| Formula | Symmetry | Case | Method | Remark | Result | experiment |
|---|---|---|---|---|---|---|
| rhombohedral indium gallium aluminum phosphide (InGaAl2P4) | R3m, #160 | 2/2 superlattice | DFT-PBEsol | - | calculated band gap 1.1 eV | - |
| monoclinic Ba2F2BrCl | P21/m, #11 | 2/2 superlattice | PET-MAD-S 1.6 (machine-learned potential) | - | shear modulus (Hill average) 19.11 GPa; Young's modulus (Hill average) 49.72 GPa; Poisson's ratio (Hill average) 0.301; longitudinal speed of sound in a polycrystal 3.724 km/s; transverse speed of sound in a polycrystal 1.988 km/s; elastic Debye temperature 227.6 K | - |
| tetragonal SnGeSi4 | I-4m2, #119 | 1/1 superlattice | PET-OMat-S (machine-learned potential) | - | shear modulus (Hill average) 45.36 GPa; Young's modulus (Hill average) 111.9 GPa; highest zone-centre vibration of the computed cell 450.1 cm⁻¹; Poisson's ratio (Hill average) 0.234; Vickers hardness (empirical estimate) 6.849 GPa; longitudinal speed of sound in a polycrystal 5.999 km/s | - |
| tetragonal silver yttrium telluride (AgYTe2) | I-42d, #122 | - | DFT (LDA) | - | calculated band gap 1.5 eV | - |
| trigonal titanium tin selenide (TiSnSe4) | P3m1, #156 | - | PBE0 | doubtful: the step to a band edge, which was taken from another method's bands, may not hold here | calculated band gap 1.2 eV | - |
| MoSSe | - | sheet, two layers, parallel, Se over S | PBE+D3(BJ) | - | binding energy of the two layers 0.346 J/m² | - |
| monoclinic IrPtNi2GeSi3 | Pm, #6 | 1/1 superlattice | DFT-PBEsol | - | density 10.20 g/cm³; mean distance to the nearest neighbour 2.342 Å; lattice constant a 5.378 Å; lattice constant b 3.402 Å; lattice constant c 5.888 Å; β of the conventional cell 90.42 ° | - |
| lead bromide (PbBr2) | - | 2D sheet, bilayer, parallel stacking, Br over Br | rev-vdW-DF2 | - | ionization potential 7.1 eV | - |
| monoclinic Hf2S2TeSe | Cm, #8 | 1/1 superlattice | r²SCAN+D3(BJ) | doubtful: the gap is so narrow that the bands may be crossed or inverted | calculated band gap 0.0 eV | - |
| monoclinic zirconium chloride (ZrCl4) | P2/c, #13 | - | MACE-MPA-0+D3(BJ) (machine-learned potential) | - | volume 28 Å³ per atom | volume = 27.82 Å³/atom (diffraction) |
| tin sulfide (SnS2) | - | 2D sheet | PBE+D3(BJ) | - | calculated smallest direct gap 1.829 eV | - |
| tetragonal ordered Al0.5Ga0.5N | P-4m2, #115 | 3/3 superlattice | DFT-PBEsol | - | calculated band gap 2.6 eV | - |
| InGaS2 | - | sheet | r²SCAN+D4 | doubtful | ionization potential 6.5 eV | - |
| ordered In0.5Ga0.5Se | - | 2D sheet, double layer, 180° relative rotation, Se facing a hollow of the other layer | PBE+D3(BJ) | - | calculated band gap 1.0 eV | - |
| cubic titanium platinum silicide (TiPtSi) | F-43m, #216 | - | DFT-PBE | - | energy of formation -0.9 eV per atom | - |
| monoclinic Pb2Sn2S2TeSe | Pm, #6 | 2/2 superlattice | PET-MAD-S 1.6 (machine-learned potential) | - | energy of formation -0.5 eV per atom | - |